* fcc Pt, +2% uniaxial strain along [001]: WC volume 15.2 Å³ per atom [observed: unstrained Pt (Fm-3m): volume 15.09 Å³/atom (diffraction)]
* MgO [Fm-3m, no. 225], +0.75% uniaxial strain along [111]: WC strain energy per atom 0.533 meV per atom, σ (uniaxial, tension positive) 2.478 GPa